| Formula | Symmetry | System | Theory | Remark | Computed band gap [eV] | measured |
|---|---|---|---|---|---|---|
| MgSbTe2Br | C2/m | - | HSE06 | - | 1.80 | - |
| CaPtPdGe2 | I-4m2 | - | HSE06 | - | 0.00 | - |
| TaWMo4CuIr | Pmm2 | +1% biaxial strain in the (010) plane | PBEsol | - | 0.00 | - |
| C20H16Br2 | P-1 | at 6 GPa | DD-r²SCANH | - | 4.51 | - |
| C10H12As2O8S2 | P-1 | - | HISS | - | 1.95 | - |
| CaIrPb2 | Cmcm | (001) biaxial strain, ε = +2% | HSE06 | - | 0.00 | - |
| CuSnSb2 | I-42d | - | PBEsol+D3(BJ) | - | 0.00 | - |
| CuInSi2O6 | R3 | (0001) plane strained biaxially by +1%, remaining dimensions unchanged | PBEsol+D3 | - | 0.28 | - |
| Bi3SbSe2Te4 | Pm | - | TM | - | 0.29 | - |
| InBiSb2S3Te3 | Pm | - | HSE06+D3(BJ) | - | 0.58 | - |
| Ga2S2Te | I4_1md | uniaxial strain ε = -0.5% along [100] | LAK | - | 2.69 | - |
| SmCo3B2 | P6/mmm | - | MVS | doubtful | 0.00 | - |
| C5N4 | R3c | at 3 GPa | HSE06+D3 | - | 7.08 | - |
| La4SnTeSe2 | I4/mmm | - | PBEsol | - | 0.00 | - |
| SnBrI | Pnma | on the lattice of SnClI | optB88-vdW | - | 1.99 | - |
| C22H17N | C2 | at 2 GPa | TPSSh | - | 3.45 | - |
| Mg2ZrTiNi4Bi4 | I-4 | - | PBEsol | - | 0.23 | - |
| Zr2N2Te | Immm | +3% biaxial strain in the (001) plane | r²SCANh | - | 0.97 | - |
| Ag3NO3Se | R3c | +1.5% [1-100] uniaxial strain, lateral dimensions fixed | PBEsol | - | 0.58 | - |
| Sr3B2O6 | R-3c | - | HSE06 | - | 6.28 | - |
| Mo3NbCN3 | Amm2 | - | WC | - | 0.00 | - |
| CSe2 | Cmce | at 4.5 GPa | DD-r²SCANH | - | 1.83 | - |
| MoOBr4 | I4 | - | B3PW91 | - | 1.57 | - |
| Cd2SeTe | R3m | at the lattice parameters of Hg2SeTe | HSE06 | - | 1.05 | - |
| Ca3WO6 | P2_1/c | uniaxial strain ε = +1.2% along [100] | HSE06 | - | 4.62 | unstrained Ca3WO6 (P21/c): band gap = 3.6 eV (powder, diffuse reflectance) |
| RbKMg2BiSb | Aem2 | - | HSE06 | - | 1.33 | - |
| GaAlAsSb | P2/m | at the lattice parameters of GaAlPSb | LAK | - | 0.00 | - |
| ScAg5 | C2/m | (010) plane strained biaxially by +2%, remaining dimensions unchanged | HSEsol | - | 0.00 | - |
| SiCl3 | R-3 | shear strain of +1.5% between the [1-100] and [11-20] directions | DD-r²SCANH | doubtful: the k-points may have missed a band edge, or a crossing of bands | 8.53 | - |
| NaLi2MoO4 | I-42m | at the lattice parameters of NaLi2CrO4 | PBEsol | - | 0.00 | - |
| K2S3 | Cmc2_1 | uniaxial strain ε = +0.8% along [100] | GW (G0W0@r²SCAN) | - | 3.22 | - |
| WC-type TaN | - | (10-10) biaxial strain, ε = -2.4% | PBEsol | - | 0.00 | unstrained TaN (ε, hexagonal B35): band gap = 0 eV (a metal, no gap) |